DFT results

With MS2, we obtain for the Pr-Pt compound PrPt in Pnma a cell volume per atom of 24 Å^3/atom.

Experiment gives V4O7 (P-1) a volume of 9.82 Å³/atom (diffraction). With PBE+U, we obtain for Magnéli phase tetravanadium heptoxide a cell volume per atom of 10 Å^3/atom.

In the lab, BP (F-43m) shows a volume of 11.77 Å³/atom (diffraction). Calculations on zinc-blende boron phosphide in F4̄3m with vdW-DF3-opt2 yield a cell volume per atom of 12 Å^3/atom.

In experiments on HfNiSn (F-43m), the volume is 18.76 Å³/atom (diffraction). With PET-OMATPES (a learned potential that was trained on r2SCAN), at its own relaxed structure and not DFT's, we obtain for half-Heusler hafnium nickel tin a cell volume per atom of 19 Å^3/atom.

With r²SCAN, we obtain for sodium indate in R3̄m a cell volume per atom of 12 Å^3/atom.

In experiments on Hg2SO4 (P2/c), the volume is 16.61 Å³/atom (diffraction). Calculations on mercury(I) sulfate in P2/c with r2SCAN+D3 yield a cell volume per atom of 17 Å^3/atom.

In experiments on SrC2 (I4/mmm), the volume is 19.09 Å³/atom (diffraction). Calculations on CaC2-type strontium carbide with MACE-MPA-0 (a learned potential that was trained on PBE), at its own relaxed structure and not DFT's yield a cell volume per atom of 19 Å^3/atom.

With PET-MAD (a learned potential that was trained on r2SCAN), at its own relaxed structure and not DFT's, we obtain for the Y-Ag compound YAg₂ in I4/mmm a cell volume per atom of 21 Å^3/atom.

In experiments on WSe2 (P63/mmc), the volume is 20.26 Å³/atom (diffraction). Calculations on 2H-WSe2 in P63/mmc with vdW-DF3-opt2 yield a cell volume per atom of 20 Å^3/atom.

Experiment gives Nd3Ni13B2 (P6/mmm) a volume of 13.14 Å³/atom (diffraction). With BLYP, we obtain for Nd3Ni13B2 in P6/mmm a cell volume per atom of 14 Å^3/atom.

Calculations on dimolybdenum carbide in Pbcn with BEEF-vdW yield a cell volume per atom of 13 Å^3/atom.

As measured, SrCN2 (R-3m) has a volume of 17.12 Å³/atom (293 K, diffraction). Calculations on β-strontium cyanamide in R3̄m with vdW-DF-cx yield a cell volume per atom of 17 Å^3/atom.

In experiments on As2S3 (P21/c), the volume is 23.14 Å³/atom (diffraction). Calculations on orpiment (arsenic(III) sulfide) in P2₁/c with RPBE yield a cell volume per atom of 39 Å^3/atom.

Experiment gives CsBa2SnS4Cl (P21/c) a volume of 30.44 Å³/atom (153 K, diffraction). With optB88-vdW, we obtain for CsBa2SnS4Cl in P21/c a cell volume per atom of 31 Å^3/atom.

In the lab, HoRh2 (Fd-3m) shows a volume of 17.06 Å³/atom (diffraction). Calculations on cubic Laves phase HoRh₂ with vdW-DF2 yield a cell volume per atom of 19 Å^3/atom.

In experiments on NdPO4 (P21/c), the volume is 12.14 Å³/atom (diffraction). Calculations on neodymium phosphate in P2₁/c with GGA-PBEsol yield a cell volume per atom of 12 Å^3/atom.